Simulation summary

Q: What does AM05 give for the bcc elemental chromium(111) surface (t_film = 7.3 Å)?
A: The work function φ is 3.85 eV.
In the lab, Cr (Im-3m) shows a work function of 4.58 eV (zero-temperature intercept of linear fit in T).

Q: What does DFT (LDA) give for Cd substituting for In in InS [Pnnm] (1 in 16) (remark: doubtful: it relaxed to a cell whose proportions differ from the given one's by over 8%)?
A: The substitution energy E_sub is 0.93 eV.

Q: What does DFT-r2SCAN give for the (001) surface of MnP-type CrP [Pnma] (11.9 Å film) (remark: doubtful)?
A: The work function φ is 5.02 eV.

Q: What does rigid-ion Morse (force field) give for MgSnSiO5 [Amm2]?
A: The V/N is 11.4 A^3/atom.

Q: What does DFT-PBE give for Cu2Al3 [P-3m1]?
A: The a-axis lattice constant is 4.149 angstrom, the length of lattice vector c is 5.053 angstrom, the density ρ is 4.587 g/cm3, the average nearest-neighbour interatomic distance is 2.482 angstrom and the smallest interatomic separation is 2.470 angstrom.
Experimentally, it has a = 4.106, c = 5.094 Å (powder).

Q: What does DFT-PBE give for a V_Zn^{0} center (11-fold site) in gamma-Zn8Cu5 (26-site supercell, μ_Zn at the Zn-rich limit) (remark: doubtful)?
A: The E_form is 0.73 eV.

Q: What does PBE+D3 give for Si7C6Ge [Imm2]?
A: The average DOS within approximately ±0.4 eV of the Fermi level is 0.070 states/eV per atom.

Q: What does DFT-PBE give for RhLaGe3 [I4mm]?
A: The average DOS within approximately ±0.2 eV of the Fermi level is 0.343 states/eV per atom.

Q: What does MACE-MPA-0 (machine-learned potential) give for Au3Ag2Eu [P6/mmm]?
A: The E_form is -0.35 eV per atom.

Task: estimate the DFT-PBE result for the ordered Ge0.25Si0.75(11-20) surface [P3m1] (film thickness: 3.9 Å, termination: H).
Answer: calculated smallest valence-to-conduction band gap at the same k-point 3.358 eV

Task: estimate the PET-OMat-S+D3(BJ) (machine-learned potential) result for Cd4STeSe2 [Pm].
Answer: vt (polycrystal) 1.601 km/s and Debye temperature from elastic constants 174.5 K

Q: What does revPBE give for a V_Ge^{0} center in ordered Sn0.5Ge0.5 [R-3m] (28-atom host supercell)?
A: The average DOS within approximately ±0.4 eV of the Fermi level is 0.279 states/eV per atom.

Q: What does DFT-PBE give for Ru2WZr3Si3 [Amm2]?
A: The average DOS within approximately ±0.2 eV of the Fermi level is 0.383 states/eV per atom.

Task: estimate the DFT (LDA) result for diamond cubic elemental tin (remark: doubtful).
Answer: average DOS within approximately ±0.2 eV of the Fermi level 0.029 states/eV per atom

Q: What does DFT-PBE give for Pt3Ni2PdFeMn [Amm2]?
A: The density ρ is 13.80 g/cm3, the average nearest-neighbour interatomic distance is 2.669 angstrom, the a-axis lattice constant is 3.716 angstrom, the cell length b is 7.714 angstrom, the length of lattice vector c is 7.725 angstrom and the average bond length from Ni to its 12 closest atoms is 2.696 angstrom.

Task: estimate the PET-OMAD-S (machine-learned potential) result for LiNaH4N2 [Fdd2].
Answer: V/N 9.1 A^3/atom

Task: estimate the DFT-PBEsol result for a B_i^{0} center in MoW2N3 [R32] (24-atom host supercell).
Answer: maximum host-atom displacement 0.726 angstrom

Task: estimate the HSE06@PBE result for an ultrathin sheet of B2O3 (diboron trioxide) [R-3c] (N = 2 layers).
Answer: VBM depth below vacuum 8.70 eV

Q: What does MACE-MPA-0 (machine-learned potential) give for Zr3Si3N8 [Pm]?
A: The Hill shear modulus is 28.75 GPa, the E_Hill is 80.18 GPa, the highest zone-center phonon frequency of the computed cell is 765.6 cm-1, the νH is 0.394, the longitudinal sound speed in the polycrystalline material is 6.400 km/s and the vt (polycrystal) is 2.675 km/s.

Task: estimate the DFT-PBEsol result for the CuAl2(001) surface [Immm] (t_film = 12.4 Å).
Answer: average DOS within approximately ±0.2 eV of the Fermi level 0.318 states/eV per atom

Q: What does DFT-PBEsol give for a C_N center in willemite-II trisilicon tetranitride [I-43d] (6.25% C-doped)?
A: The calculated largest energy gap near the Fermi level is 2.342 eV and the calculated electronic gap between occupied and empty levels is 0.747 eV.
In experiments on undoped Si3N4 (amorphous), the band gap is 5.0 eV (298 K).

Q: What does DFT-PBEsol give for the AlGa2P3(11-20) surface [P3m1] (t_film = 7.7 Å)?
A: The conduction band minimum below the vacuum level is 4.33 eV.

Q: What does DFT (LDA) give for In4Ga4As4BiSb3 [R3m]?
A: The E_form is -0.15 eV per atom.

Q: What does PBE+D3(BJ) give for a neutral N vacancy (next to 1 Al and 3 Ga) in GaAl2N3 [P3m1] (24-atom cell) (remark: doubtful)?
A: The net spin magnetization integrated over the cell is 0.124 μB and the maximum atom-resolved spin moment is 0.016 μB.

Q: What does PBE+D3 give for a (110) slab of stishovite (silicon(IV) oxide) [P4_2/mnm] (t_film = 15.0 Å) (remark: doubtful: it includes the strain energy of another functional's geometry)?
A: The surface energy per unit area is 1.66 J/m^2.
As measured, SiO2 (amorphous) has a mean surface energy of 0.259 J/m² (296 K, surface enthalpy, dried precipitated silica gel, heat of solution calorimetry).

Q: What does DFT-PBE give for H4MnO2Br2 [C2/m]?
A: The average bond length from Br to its 2 closest atoms is 2.381 angstrom.

Task: estimate the DFT (LDA) result for a (001) slab of vanadium(IV) oxide(R) (t_film = 4.1 Å).
Answer: average nearest-neighbour interatomic distance 1.801 angstrom, separation of the film's two opposite outermost atomic planes 2.635 angstrom and smallest interatomic separation 1.795 angstrom

Task: estimate the DFT-PBEsol result for the Sn2CuPt(11-20) surface [P-3m1] (t_film = 4.1 Å).
Answer: average DOS within approximately ±0.2 eV of the Fermi level 0.389 states/eV per atom

Q: What does DFT-PBEsol give for a V_Mn^{0} center in MnCuSb [I-4m2] (pure-element reservoirs, 24-atom supercell)?
A: The E_form is -0.79 eV.

Task: estimate the DFT-PBEsol result for the hexagonal nickel monotelluride(10-10) surface (t_film = 3.4 Å).
Answer: average nearest-neighbour interatomic distance 2.576 angstrom and separation of the film's two opposite outermost atomic planes 1.969 angstrom

Task: estimate the DFT-PBEsol result for a sheet of Ge2SSe [P21/m] (4 layers).
Answer: conduction band minimum below the vacuum level 3.76 eV

Q: What does DFT-PBE give for the NiPtCo(001) surface [P2/m] (t_film = 6.4 Å)?
A: The magnetic moment per atom is 1.03 μB per atom.